Calculated properties

In experiments on Sr2CaMoO6 (P21/c), the volume is 13.79 Å³/atom (diffraction). At the DFT-PBE level, Sr2CaMoO6 (space group Fm-3m, no. 225) shows a V/N of 14 Å^3/atom.
According to MACE-MPA-0 (machine-learned potential), Fe5CoTe6 (space group P-3m1, no. 164) has an elastic modulus C44 of 52.99 GPa, a VRH Poisson's ratio of 0.156, a longitudinal wave velocity of the polycrystalline aggregate of 3.746 km/s, an aggregate shear-wave velocity VS of 2.392 km/s and a Debye temperature from elastic constants of 296.9 K.
According to PET-MAD-S 1.6+D3(BJ) (machine-learned potential), HfPtS4 (space group P2/m, no. 10) (+1% biaxial strain in the (100) plane) has an E(ε) − E(0) of 1.698 meV atom⁻¹ and an average in-plane normal stress (+ tensile, − compressive) of 1.312 GPa.
According to rVV10, Zr4SeTe7 (space group P3m1, no. 156) has a ΔEf of -0.8 eV/atom.